First-principles data

Within PET-OMat-S (machine-learned potential), Cd4Se2STe (space group Pm) is found to have a formation energy per atom of -0.57 eV/atom.

Within PBE, tetragonal InTe (space group I4/mcm) is found to have a volume per atom of 33.7 Å³ per atom. Experimentally, InTe (Fm-3m) has a volume of 29.22 Å³/atom (diffraction).